Computed values

Q: What does PBEsol give for the Fe-Co compound Fe2Co (space group Fmmm) (ε_biax = -0.75% in the (010) plane)?
A: The longest Co bond length in the first coordination shell is 2.428 Å and the perpendicular strain ε_⊥ along the (010) normal is 0.547 %.

Q: What does r2SCAN give for B2 PdMn (space group Pm-3m) (remark: not the ground state)?
A: The net magnetization is 2.29 μ_B/atom.

Q: What does HSE06@PBE give for a sheet of WMoS4?
A: The calculated minimum direct band gap is 2.286 eV.

Task: estimate the PBEsol result for Sn3N4 (tin nitride) (space group P63/m) (20 GPa, relaxed from the P63 structure).
Answer: mass per unit volume 7.441 g/cm³, average nearest-neighbor distance 2.054 Å and shortest Sn nearest-neighbor distance 2.006 Å
Experimentally, Sn3N4 (γ, spinel, Fd-3m) at ambient pressure has a density of 7.42 g/cm³.

Task: estimate the PBE result for Zr2NbMoC4 (zirconium niobium molybdenum carbide) (space group R3m).
Answer: density of states N(E) averaged over approximately E_F ± 0.2 eV 0.345 states/eV per atom

Q: What does PBE give for BaSb2 (space group Pa-3)?
A: The lowest optical-branch frequency at the BZ center (negative for an imaginary mode) is -27.16 cm⁻¹.

Q: What does rSCAN give for sphalerite-type CdSe?
A: The mean atomic volume is 28.7 A^3/atom.
When CdSe (P63mc) is measured, the volume is 28.05 Å³/atom (diffraction).

Task: estimate the PBEsol result for the Ta-W-Ru compound Ta2WRu9 (space group P4/mmm) (ε_biax = -1% in the (001) plane).
Answer: density of states N(E) averaged over approximately E_F ± 0.4 eV 0.997 states/eV per atom, strain energy per atom 4.420 meV/atom and mean in-plane stress (negative in compression) -5.129 GPa